ZnInPS [Pca21] / HSE / V/N: 22.8 Å3/atom
AgHgSI [P212121] / r²SCAN+rVV10 / V/N: 28.8 Å3/atom [experiment: AgHgSI (Pmma): volume 29.06 Å³/atom (diffraction)]
AgAlP2S6 [C2] / rev-vdW-DF2 / V/N: 20.3 Å3/atom
CdZn2O3 [Cmc21] / r²SCAN / V/N: 13.1 Å3/atom
La1 Y1 [No. 141] / GGA-PBEsol / V/N: 32.8 Å3/atom
As1 Na1 [No. 19] / r²SCAN / V/N: 24.1 Å3/atom
Sc1 Si3 Y4 [No. 162] / r²SCAN / V/N: 23.6 Å3/atom
silver iodide (AgI) [No. 216] / r²SCAN / V/N: 35.5 Å3/atom [experiment: volume 34.31 Å³/atom (diffraction)]
Na2Si2O5 [R32] / r²SCAN / V/N: 14.2 Å3/atom [experiment: Na2Si2O5 (P21/c): volume 13.64 Å³/atom (diffraction)]
Al1 Ga2 Ru2 [No. 139] / r²SCAN / V/N: 13.7 Å3/atom
Cd2 Rh3 Sn1 [No. 164] / GGA-PBEsol / V/N: 16.0 Å3/atom
Ba2 Bi1 In1 S5 [No. 36] / r²SCAN+rVV10 / V/N: 27.2 Å3/atom [experiment: volume 27.36 Å³/atom (293 K, diffraction)]
HfTi2N3 [P-3m1] / r²SCAN / V/N: 10.2 Å3/atom
O4 Ra2 Ti1 [No. 139] / HSE / V/N: 16.2 Å3/atom
K2MgBi6 [P-3m1] / r²SCAN / V/N: 33.8 Å3/atom
Al2 Ba1 Pd2 [No. 139] / r²SCAN / V/N: 21.9 Å3/atom